| compound | space group | system | method | remark | result | lab value |
|---|---|---|---|---|---|---|
| trigonal Ni₂V₂Ta₂O₉ | P3̄c1, trigonal | - | PBE+U | - | maximum atom-resolved spin moment 2.620 Bohr magnetons | - |
| Al4As3Sb | R3m | - | PBE | - | direction-averaged hole mass mh (harmonic mean) 0.261 m₀ | - |
| tetragonal Zr₉Fe₂P₄ | P4/mbm, tetragonal | - | PBE | - | E_f -0.9 eV/atom | - |
| InGaAsSb | R3m | - | PET-OMat-S (machine-learned potential) | without LO-TO splitting | highest Γ-point phonon frequency 228 cm-1 | - |
| orthorhombic InGaPSb | Pmm2, orthorhombic | - | MACE-MPA-0 (machine-learned potential) | - | V/N 28 Å³ per atom | - |
| hexagonal CoRu | P6₃/mmc, hexagonal | - | r²SCAN | - | theoretical E_gap 0.0 eV | - |
| tetragonal RuCoTiSi₆ | I4mm, tetragonal | - | PET-OMat-S (machine-learned potential) | - | K0 144 GPa | - |
| HfSeTe | - | sheet | PET-OMat-S (machine-learned potential) | without LO-TO splitting | highest Γ-point phonon frequency 199 cm-1 | - |
| zinc-blende aluminum arsenide | - | [111] axis strained uniaxially by +1.5% | WC | - | average electron effective mass 0.32 m₀ | unstrained AlAs (zincblende, F-43m): electron mass 0.35 m_e (300 K) |
| monoclinic GaAl₂BN₄ | Pm, monoclinic | - | HSE03 | - | theoretical minimum vertical band gap 4.623 eV | - |
| tetragonal sodium bismuth titanate (NaBiTi₂O₆) | P4mm, tetragonal | - | PBEsol | doubtful | average electron effective mass 0.85 m₀ | - |
| Heusler MgNi₂In | - | ε_biax = -0.75% in the (001) plane | PBEsol | doubtful: it includes the strain energy of another functional's geometry | strain energy Es -1.329 meV atom⁻¹ | - |
| monoclinic Ba₃SrCo₄O₁₂ | Pm, monoclinic | spins antiparallel between neighbouring (001) planes | PBE | doubtful: it includes the strain energy of another functional's geometry | total energy with respect to the ferromagnetically initialised solution -1.34 meV per Co atom | - |
| trigonal HfWN₂ | P3̄m1, trigonal | - | r2SCAN+rVV10 | doubtful: it includes the strain energy of another functional's geometry | E_f -1.0 eV/atom | - |
| NiCu8Sn3 | I-4m2 | - | PBEsol | - | density of states N(E) averaged over approximately EF ± 0.4 eV 0.259 states/eV per atom | - |
| tetragonal Pb₂HfZrO₆ | I4mm, tetragonal | - | PBEsol | - | theoretical minimum vertical band gap 2.571 eV | - |
| monoclinic InGa₂AlAs₄ | Pm, monoclinic | [010] axis strained uniaxially by +1.6% | HSE06@PBE | - | theoretical minimum vertical band gap 1.204 eV | - |
| orthorhombic TiCuAl₂ | Imm2, orthorhombic | [010] axis strained uniaxially by +4.5% | PBE | - | density of states N(E) averaged over approximately EF ± 0.2 eV 0.856 states/eV per atom; average vF 3.468 10⁵ m/s; strain energy Es 16.03 meV atom⁻¹ | - |
| orthorhombic perovskite barium titanate | - | ε_biax = +1.5% in the (010) plane | PBEsol | - | theoretical E_gap 2.1 eV | BaTiO3 (P4mm): band gap 3.2 eV (undoped) |
| tetragonal Si₂CGe | P4̄m2, tetragonal | ε_biax = -1% in the (001) plane | GFN1-xTB (tight binding) | without LO-TO splitting | highest Γ-point phonon frequency 502 cm-1 | - |
| Ba2ZrPbO6 | P4/mmm | - | PBE | - | theoretical minimum vertical band gap 1.639 eV | - |
| monoclinic TaNbV₂N₄ | Pm, monoclinic | [100] axis strained uniaxially by +0.75% | PET-OMat-S (machine-learned potential) | - | strain energy Es 0.820 meV atom⁻¹; tension-positive uniaxial stress 3.713 GPa | - |
| trigonal Na₂BaMgPNO₈ | P3, trigonal | [112̄0] axis strained uniaxially by +3.6% | WC | - | average electron effective mass 0.61 m₀ | - |
| thortveitite-type cadmium pyrovanadate | - | - | PET-MAD-S 1.6 (machine-learned potential) | - | V/N 14 Å³ per atom | Cd2V2O7 (P-1): volume 12.79 Å³/atom (296 K, diffraction) |